Task: estimate the HISS result for F6RbTa (space group #225) (+2% [001] uniaxial strain).
Answer: theoretical energy gap 9.87 eV

Task: estimate the DFT-LDA result for GaOSe2Y (space group #129).
Answer: formation energy -1.91 eV atom⁻¹

Task: estimate the PBEsol+DMFT result for B2PtRh (space group #119) (under 4.5 GPa).
Answer: largest paramagnetic-state d-shell local moment at long times 0.102 μ_B, largest equal-time local magnetic moment of any d shell 1.250 μ_B and mass enhancement m*/m 1.091

Q: What does AM05 give for AlGaGe2Pt2 (space group #115)?
A: The electronic DOS in a window of about ±0.4 eV centered on the Fermi energy is 0.305 states/eV per atom and the enthalpy of mixing ΔH_mix from the F-43m end members PtAlGe and PtGaGe is 0.352 meV per atom.

Task: estimate the DFT (PBEsol) result for BaMg2Sb2 (space group #15) (remark: without LO-TO splitting).
Answer: highest-frequency Γ mode without LO–TO splitting 286 cm-1

Task: estimate the HSE06 hybrid DFT result for AgAlMo2Ru4 (space group #166) (lattice fixed to that of Mo2Ru4CuAl).
Answer: electronic DOS in a window of about ±0.2 eV centered on the Fermi energy 0.144 states/eV per atom

Task: estimate the DFT (PBEsol) result for O3SnSr (space group #63) (+0.8% [100] uniaxial strain).
Answer: mean atomic volume 13.2 Å³ per atom
Experiment gives unstrained O3SnSr (Pnma) a volume of 13.13 Å³/atom (diffraction).

Task: estimate the PET-OMat-S (machine-learned potential) result for AlInMn (space group #47).
Answer: incompressibility 98 GPa

Task: estimate the r2SCAN meta-GGA result for Ge2IrLaSi (space group #107).
Answer: c-axis resistivity–mean free path product 15.66 10⁻¹⁶ Ω m²

Q: What does DFT-LDA give for L11 PdPt (space group #166) (remark: without LO-TO splitting)?
A: The highest-frequency Γ mode without LO–TO splitting is 227 cm-1.

Task: estimate the HSE06 hybrid DFT result for Cu2GeSTe3Zn (space group #8).
Answer: formation energy -0.35 eV atom⁻¹

Q: What does DFT (PBEsol) give for La2O5Sr3Te (space group #123)?
A: The theoretical lowest direct band-gap energy E_dir is 0.699 eV.